Simulation summary

1. HfO2: polar orthorhombic HfO2 with 2 H added, in charge state +2, structure d21ad4: PBEsol energy from the start -0.38 eV
2. V<sub>3</sub>Cu<sub>11</sub>Sb<sub>2</sub> (P4mm): r2SCAN meta-GGA largest atomic moment 1.28 μB, magnetisation 0.00 T, size of the spin polarisation at Fermi level 0.0 %, lead of parallel spins over the best other order -25 meV per magnetic atom
3. Ca<sub>2</sub>AcPtGe<sub>2</sub> (Pnma): r2SCAN meta-GGA formation energy -0.86 eV per atom
4. Na<sub>2</sub>CO<sub>3</sub> (C2/m): r2SCAN meta-GGA formation energy -1.88 eV per atom [expt.: formation enthalpy = -1.954 eV/atom (298 K)]
5. PrBiOSe<sub>2</sub> (P4/nmm): r2SCAN+rVV10 formation energy -1.87 eV per atom
6. BaAu<sub>2</sub>I<sub>4</sub> (I4<sub>1</sub>/a): r2SCAN+rVV10 calculated band gap 2.77 eV
7. Ac<sub>2</sub>MgNi<sub>2</sub>(201) surface (P4/mbm): RPBE adsorption energy of H by RPBE -0.32 eV
8. B33 ZrAl(001) surface: r2SCAN meta-GGA work function 3.84 eV
9. SrPt3 (R-3m), (0001) surface, another cut: r2SCAN meta-GGA surface energy 1.34 J/m²
10. beta-Ga<sub>2</sub>O<sub>3</sub>: r2SCAN+rVV10 density 5.98 g/cm³, energy above competing phases -367 meV/atom, cohesive energy 5.07 eV/atom [expt.: density = 5.88 g/cm³ (β, X-ray density), cohesive energy = 4.9031 eV per atom (β, monoclinic, 0 K)]
11. Li2PbF6 (P-31m): HSE06 hybrid DFT calculated least direct gap 5.50 eV
12. Zr2Nb3Si3 (P63/mcm): r2SCAN meta-GGA largest atomic moment 0.22 μB, magnetisation 0.10 T, size of the spin polarisation at Fermi level 3 %, lead of parallel spins over the best other order 6 meV per magnetic atom
13. TiN/HfO<sub>2</sub>/SiO<sub>2</sub> (t_HfO<sub>2</sub> = 1.8 nm, t_SiO<sub>2</sub> = 0.7 nm, cap plane: 1 Al + 1 Y): LDA threshold voltage -0.390 V, channel charge 17.9 10¹²/cm², effective work function 3.81 eV, work of separation 5.77 J/m²
14. Ni<sub>3</sub>RhGa<sub>3</sub>Ge (R3): r2SCAN meta-GGA density 9.10 g/cm³, energy above competing phases 17 meV/atom, cohesive energy 4.41 eV/atom, states at Fermi level 0.25 per eV per atom
15. TlGeSbTe3 (P3m1): r2SCAN+rVV10 calculated band gap 0.44 eV
16. SmSF (Amm2): a learned potential, on a structure that the potential relaxed and DFT didn't volume by a learned potential, on a structure that it relaxed and DFT didn't 17.07 Å³ per atom, formation energy by a learned potential, on a structure that it relaxed and DFT didn't -3.305 eV per atom, energy above rivals by a learned potential, on a structure that it relaxed and DFT didn't 23 meV per atom [expt.: SmSF (P4/nmm): volume = 17.29 Å³/atom (diffraction)]
17. InSnF<sub>3</sub> (Pnma): optB86b-vdW volume 17.3 Å³ per atom
18. Cs<sub>2</sub>Nb<sub>2</sub>B<sub>2</sub>O<sub>9</sub> (Cm): r2SCAN meta-GGA formation energy -2.69 eV per atom
19. Li3Ca3Cu2P2 (R3m), (0001) surface: PET-MAD (on structures that it relaxed, not DFT) barrier to splitting gaseous N2 by a learned potential, which relaxed the structures 1.17 eV, barrier to splitting adsorbed N2 by a learned potential, which relaxed the structures 1.66 eV
20. Ca–S pair in Ga<sub>32</sub>In<sub>4</sub>N<sub>36</sub>: HSE06 configuration-coordinate curves (equal parabolas), with PBE+U band edges corrected to HSE06 barrier to hole capture 0.0206 eV
21. LaPtGe<sub>2</sub>(105) surface (Immm): r2SCAN meta-GGA work function 3.67 eV
22. BaIr<sub>2</sub>P<sub>2</sub> (I4/mmm): r2SCAN meta-GGA net magnetic moment 0.00 μB per atom
23. TiP<sub>2</sub>(101) surface (Pnma): r2SCAN meta-GGA surface energy 1.17 J/m²
24. crystal of germanium grown at 550 °C with gallium impurities at a density of 10^20.3 cm⁻³: HSE (25% exact exchange in Si, 33% in Ge) defect energies with mass action log10 of the holes per cm³ 20.30